DFT results

Task: estimate the DFT-r2SCAN result for Tl$_2$BiSbTe$_4$ (No. 12).
Answer: harmonic mean of the directional hole effective masses 0.138 m_0

Q: What does DFT-PBEsol give for HgZnTe$_2$ (No. 115)?
A: The G$_{Hill}$ is 18.23 GPa, the E$_{Hill}$ is 48.35 GPa, the second-order elastic constant C$_{11}$ is 74.81 GPa, the second-order elastic constant C$_{12}$ is 24.98 GPa, the second-order elastic constant C$_{13}$ is 38.90 GPa and the second-order elastic constant C$_{33}$ is 61.61 GPa.

In experiments on BaO2 (I4/mmm), the volume is 16.52 Å³/atom (diffraction).
Q: What does LAK give for CaC2-type BaO$_2$?
A: The atomic volume is 17.1 Å3/atom.

Task: estimate the DFT (LDA) result for NbReSe2Te2 (P3m1).
Answer: calculated bandgap 0.00 eV

Q: What does PBE+D3(BJ) give for W3MoS7Se (P3m1) (+1% biaxial strain in the (0001) plane)?
A: The a-axis lattice constant is 3.200 Å, the c is 24.33 Å, the theoretical density is 7.320 g cm⁻³, the mean NN distance is 2.423 Å, the smallest first-neighbour distance of tungsten is 2.409 Å and the distance from W to its farthest first-shell neighbor is 2.527 Å.

Q: What does DFT-PBE give for MgAg$_2$Al (No. 225) (fixed MgAg$_2$Cd cell)?
A: The density of states within about 0.2 eV of the Fermi energy is 0.234 states/eV per atom, the average v$_F$ is 12.70 10⁵ m/s, the direction-averaged ω$_p$ is 7.254 eV and the ρ × λ (directional average) is 12.17 10⁻¹⁶ Ω m².

Q: What does r2SCAN+rVV10 give for MgCoO3 (R-3)?
A: The B$_0$ is 195 GPa.

Task: estimate the RPBE result for a nanosheet of SnGeS$_2$Se$_2$.
Answer: calculated bandgap 0.55 eV

Q: What does DFT-HSE06 give for a nanosheet of Mg$_2$SiSe$_6$S (-0.75% in-plane biaxial strain) (remark: doubtful: the cells may differ in a second way, such as a distortion that only some of them made, so their differences needn't come from the stated change)?
A: The electron affinity (EA) is 4.72 eV.

Task: estimate the DFT-PBEsol result for Ti$_4$WC$_5$ (No. 166) (-1% axial strain in the [0001] direction).
Answer: calculated bandgap 0.00 eV

Measurements on SnI4 (Pa-3) find an optical gap of 2.6 eV (film, UV-vis absorption).
Q: What does PBE0 give for SnI4 (P2/c)?
A: The calculated bandgap is 1.65 eV.

Q: What does DFT-PBEsol give for V$_2$CN (No. 123) (pressure: 8 GPa)?
A: The density of states within about 0.2 eV of the Fermi energy is 0.610 states/eV per atom and the average v$_F$ is 4.803 10⁵ m/s.